Benchmark for K3TcO2(CN)4 (P-1)

Volume: calculated: DFT-r2SCAN 19.14 Å³/atom; r2SCAN+rVV10 18.5 Å³/atom | experiment: 18.93 Å³/atom (90 K, diffraction)